When CF4 [C2/c, monoclinic] (at 8 GPa) is calculated with RS-DDH, the calculated smallest direct gap is 16.84 eV.
We ran evGW0@r2SCAN on In7GaSe4S4 [P3m1] (+1.5% biaxial strain in the (0001) plane) and found that its calculated smallest direct gap is 1.258 eV.
We ran B1WC on CaSc2Te4 [I422] and found that its calculated smallest direct gap is 1.570 eV.
We ran optB88-vdW on tetragonal LaVO4 [I41/amd] and found that its calculated smallest direct gap is 3.042 eV.
We ran DFT-r2SCAN on Cu2SnS2Te [Imm2] (remark: doubtful: the gap is so narrow that the bands may be crossed or inverted) and found that its calculated smallest direct gap is 0.111 eV.
We ran DFT-HSE06 on ordered Ag2Si0.5Ge0.5S3 [Cm, monoclinic] and found that its calculated smallest direct gap is 2.264 eV.
We ran r2SCAN+D3(BJ)-ATM on C10H5ClO3 [P-1, triclinic] (at 2 GPa) and found that its calculated smallest direct gap is 2.588 eV.
When Ba2Si3O8 [P21] (+1.5% biaxial strain in the (001) plane, other dimensions held) is calculated with HSEsol+SOC, the calculated smallest direct gap is 6.070 eV.
We ran GW (G0W0@PBEsol) on Bi5Sb3O14 [P-1] and found that its calculated smallest direct gap is 2.221 eV.
When ordered Zr0.5Ti0.5GeO4 [I-4, tetragonal] (-1.2% biaxial strain in the (001) plane) is calculated with optB88-vdW, the calculated smallest direct gap is 2.867 eV.
When ordered Sc0.6Ga0.4N [I-4m2, tetragonal] (-3.6% biaxial strain in the (001) plane, other dimensions held) is calculated with DFT-PBEsol, the calculated smallest direct gap is 1.833 eV.
When GaAl4PSb4 [R3m] is calculated with DFT-HSE06, the calculated smallest direct gap is 0.793 eV.
We ran PBEsol+D3 on ordered Ga0.2Al0.8N [I-4, tetragonal] (+3% uniaxial strain along [110], other dimensions held) and found that its calculated smallest direct gap is 3.265 eV.
When KPF6 [R-3, rhombohedral] (+1.8% shear strain between [0001] and [11-20]) is calculated with optB88-vdW (remark: doubtful: the cell may not be fully relaxed), the calculated smallest direct gap is 7.561 eV.
When Be2Cd3SSe4 [I-4m2, tetragonal] (-3% biaxial strain in the (001) plane) is calculated with evGW0@r2SCAN, the calculated smallest direct gap is 2.003 eV.
When zinc-blende GaN [F-43m, cubic] (-0.8% uniaxial strain along [110]) is calculated with GW (G0W0@PBEsol), the calculated smallest direct gap is 2.899 eV. As measured, unstrained GaN (F-43m) has a band gap of 3.28 eV.
When WMo2S2Se2Te2 [P3m1, trigonal] (-2% biaxial strain in the (0001) plane) is calculated with PBE0, the calculated smallest direct gap is 1.308 eV.
We ran DFT-HSE06 on KAgC2N2 [R-3m] (-3% uniaxial strain along [1-100], other dimensions held) and found that its calculated smallest direct gap is 4.670 eV.
When Ba2GaNbO6 [Fm-3m, cubic] is calculated with DFT-HSE06, the calculated smallest direct gap is 4.959 eV.
When ordered MgSe0.5S0.5 [P-4m2, tetragonal] is calculated with mBEEF, the calculated smallest direct gap is 3.948 eV.
We ran r2SCAN+D3(BJ) on N [P63/mmc, hexagonal] (-2% biaxial strain in the (0001) plane) and found that its calculated smallest direct gap is 7.392 eV. When N2 (Pa-3) is measured, the optical gap is 8.5 eV (film, 6 K, VUV absorption).
We ran DFT (LDA) on ZrS2 [P63mc, hexagonal] (-1% biaxial strain in the (0001) plane) and found that its calculated smallest direct gap is 1.522 eV.
We ran DFT-r2SCAN on In4SiO8 [C2/m] (on the lattice of Y4SiO8) and found that its calculated smallest direct gap is 1.385 eV.
When rock-salt YN (+0.75% uniaxial strain along [001]) is calculated with MS2, the calculated smallest direct gap is 0.797 eV. As measured, unstrained YN (Fm-3m) has a smallest direct gap of 1.45 eV (powder, optical absorption edge).
We ran rev-vdW-DF2 on In2Zn2O5 [P-3m1] and found that its calculated smallest direct gap is 1.104 eV.
When Na3Ag3Sb2 [R-3m] is calculated with evGW@r2SCAN, the calculated smallest direct gap is 0.981 eV and the median energy of the optical transitions is 2.480 eV.
We ran DFT-HSE06 on NaLiBeGeSe4 [I-4, tetragonal] (+1% uniaxial strain along [001]) and found that its calculated smallest direct gap is 3.464 eV, its hole mass (harmonic mean over directions) is 0.612 m_e, its energy relative to the unstrained cell is 0.106 meV/atom and its uniaxial stress, positive in tension is 0.164 GPa.
When CaAl2S4 [I422] (-0.8% uniaxial strain along [100]) is calculated with evGW0@r2SCAN, the calculated smallest direct gap is 5.551 eV. As measured, CaAl2S4 (Fddd) has an optical gap of 4.83 eV (at 13 K, by optical absorption, on a single crystal).
We ran HSE06+D3 on Zr2TiS4Se2 [P3m1] and found that its calculated smallest direct gap is 0.780 eV.
When YNiSb [F-43m, cubic] (+1.6% biaxial strain in the (001) plane) is calculated with DFT-PBEsol, the calculated smallest direct gap is 1.163 eV.
When HfClI3 [P63mc, hexagonal] is calculated with r2SCAN-L, the calculated smallest direct gap is 3.360 eV.
When C11H17NO3 [P1, triclinic] (at 4 GPa) is calculated with r2SCAN+D3(BJ), the calculated smallest direct gap is 4.683 eV.